Compound; Symmetry; System; measured; Theory; Remark; Result
Al5As2Sb3; R3m; -; -; DFT (PBE); -; electron effective mass 0.09 m₀
TiVSi4; F222; -1.2% biaxial strain in the (100) plane; -; DFT (PBE); -; "longest Ti–X distance (X = first-shell neighbor) 2.717 Å; out-of-plane strain ε_⊥ for the (100) orientation 0.425 %"
FeBr2; -; atomically thin sheet; -; DFT (r2SCAN); -; formation energy per atom -0.80 eV atom⁻¹
BaTi2O5; C2/m; (001)-plane biaxial strain: +1.5%; -; SevenNet-0 (machine-learned potential); -; "strain energy per atom 3.857 meV/atom; direction-averaged in-plane stress σ_ip (positive for tension) 3.113 GPa"
CuRu3; R-3m; on the lattice of CuAl3; -; DFT (PBE); doubtful; average electron speed at the Fermi level 4.142 10⁵ m/s
Be12Co; I4/mmm; -1.5% biaxial strain in the (001) plane; -; DFT (PBEsol); -; "density of states N(E) averaged over approximately E_F ± 0.4 eV 0.166 states/eV per atom; strain energy per atom 4.309 meV/atom; direction-averaged in-plane stress σ_ip (positive for tension) -5.816 GPa"
YLuScAlO6; R3; -; -; MACE-MPA-0 (machine-learned potential); -; "C44 77.13 GPa; Poisson's ratio from the Hill-averaged bulk and shear moduli 0.301; polycrystalline longitudinal sound velocity 6.797 km/s; v_t (polycrystal) 3.629 km/s; θ_D^el 523.8 K"
B1 LiCl; -; (110)-plane biaxial strain: +0.8%; unstrained LiCl (Fm-3m): electronic permittivity = 2.79 (low temperature), refractive index = 1.662 (at 589.3 nm, immersion method); DFT (PBEsol); -; "lowest zone-centre optic mode frequency (negative when imaginary) 191.1 1/cm; direction-averaged optical dielectric constant 3.066; long-wavelength index of refraction (isotropic average) 1.751"
Mn2SiMoO7; Cm; -; -; DFT (PBEsol); -; mean distance between the molybdenum site and the 5 closest atoms 1.880 Å
rock salt TiC; Fm-3m; -; -; DFT (PBE); without LO-TO splitting; highest phonon wavenumber at q = 0 (without LO–TO splitting) 515 1/cm
In8Te3Se3S2; P3m1; -; -; HSE06@PBE; -; calculated energy gap 0.56 eV
Ga3PSb2; C222; -; -; DFT (PBE); -; formation energy per atom -0.19 eV atom⁻¹
CdPbSTe; P3m1; -; -; DFT (PBEsol); -; electron effective mass 0.37 m₀
Ca4Bi2O; I4/mmm; -; -; DFT (PBEsol); without LO-TO splitting; highest phonon wavenumber at q = 0 (without LO–TO splitting) 313 1/cm
InAs; -; (110)-plane biaxial strain: +3%; unstrained InAs (zinc blende, F-43m): band gap = 0.36 eV; AM05; -; calculated energy gap 0.00 eV
PtIn2; Fm-3m; -; -; PET-OMAD-S (machine-learned potential); -; compression modulus 99 GPa